Calculated properties

Calculations on In3Ni5 (Cmmm) ((010)-plane biaxial strain: -1.6%) with hybrid DFT (HSE06) yield a theoretical band gap of 0.00 eV. With SCAN0, we obtain for C10H6In2F4N4 (C2/m) a theoretical band gap of 5.35 eV. With hybrid DFT (HSE06), we obtain for Mo3CrV8 (C2/m) a theoretical band gap of 0.00 eV. With N12-SX, we obtain for Sr2ZnAsSb (Cmc21) a theoretical band gap of 0.68 eV. With TASK, we obtain for Zn2HgMgTeSe3 (Cm) ((001)-plane biaxial strain: +3%) a theoretical band gap of 2.12 eV. Calculations on HfIrGa5 (P4/mmm) with MS-PBEl yield a theoretical band gap of 0.00 eV. Calculations on HfS2 (P-6m2) with HSE06+D3(BJ) yield a theoretical band gap of 1.06 eV. Experiment gives HfS2 (1T layered, P-3m1) a band gap of 2.0 eV. Calculations on CH4N2Te (P21212) with HSE06+D3(BJ) yield a theoretical band gap of 2.85 eV. With DFT (r2SCAN), we obtain for Ga2In3As2Sb3 (Cm) a theoretical band gap of 0.00 eV. Calculations on BiS2 (C2/m) (lattice parameters set to SbS2 values) with HSE06+D3 yield a theoretical band gap of 1.45 eV. When BiS2 (monoclinic high-pressure phase, C2/m) is measured, the band gap is 1.1 eV (powder, UV-Vis-NIR spectroscopy). With SCAN, we obtain for C15 HfW2 (Fd-3m) a theoretical band gap of 0.00 eV. With DD-RSH-CAM, we obtain for lithium niobate-type TiMgO3 ((0001)-plane biaxial strain: -2%) a theoretical band gap of 6.68 eV. When unstrained TiMgO3 (geikielite, R-3) is measured, the band gap is 3.7 eV. Calculations on URbO3Cl (P21/m) (uniaxial strain ∥ [100]: +3%, transverse dimensions constant) with SOGGA11-X yield a theoretical band gap of 6.24 eV. With GW (G0W0 from HSE06), we obtain for In2Al3AuSe8 (P-4) a theoretical band gap of 1.66 eV. Calculations on SnCo2Sc (Pm-3m) with DFT (LDA) yield a theoretical band gap of 0.00 eV. With hybrid DFT (HSE06), we obtain for Zn3Hg2MgCaS7 (Cm) a theoretical band gap of 2.39 eV. With hybrid DFT (HSE06), we obtain for AgInSe2 (R3m) (Pm order with 50% unlike pairs) a theoretical band gap of 0.00 eV. Experiment gives AgInSe2 (chalcopyrite, I-42d) a band gap of 1.24 eV. Calculations on ZnNaRbSe2 (C2/c) (lattice parameters set to RbNaZnS2 values) with mBEEF yield a theoretical band gap of 3.13 eV. With PBEsol+D3(BJ), we obtain for ordered Cd0.5Hg0.5Se (P-4m2) a theoretical band gap of 0.00 eV. Calculations on Bi4Cu2Ag (R-3m) with DFT (r2SCAN) yield a theoretical band gap of 0.00 eV. Calculations on MgCd5Se6 (C222) with GLLB-SC yield a theoretical band gap of 1.91 eV. With ωB97X, we obtain for Be3HgS3Te (P3m1) a theoretical band gap of 5.83 eV. With HSE12s, we obtain for Ni2Li (Pnma) (lattice parameters set to MgNi2 values) a theoretical band gap of 0.00 eV. Calculations on MnMg2Se3 (Imm2) (under 1 GPa) with hybrid DFT (HSE06) yield a theoretical band gap of 2.82 eV. Calculations on CuSc6TeSe (P-6) with HISS+SOC yield a theoretical band gap of 0.00 eV. Calculations on SnHf4S10 (C2/m) with revPBE0 yield a theoretical band gap of 2.34 eV. With evGW@r2SCAN, we obtain for C14H8Se2 (P21/c) ((100)-plane biaxial strain: -1%) a theoretical band gap of 4.52 eV. With hybrid DFT (HSE06), we obtain for Pt2Pd3Cu (P4/mmm) (+1.6% uniaxial strain along [100]) a theoretical band gap of 0.00 eV. With hybrid DFT (HSE06), we obtain for ZnNiSm2O6 (C2/m) (remark: doubtful) a theoretical band gap of 2.26 eV. Calculations on anticotunnite Mg2Si (-0.8% [001] uniaxial strain) with BEEF-vdW yield a theoretical band gap of 0.00 eV. Measurements on unstrained Mg2Si (Fm-3m) find a band gap of 0.77 eV (extrapolated to 0 K). Calculations on Pd3Ni3Ag2AuSn6 (R3) (+2% biaxial strain in the (10-10) plane, other dimensions held) with HSEsol yield a theoretical band gap of 0.00 eV. Calculations on NbZrGe2 (P-6m2) (under 5 GPa) with WC yield a theoretical band gap of 0.00 eV.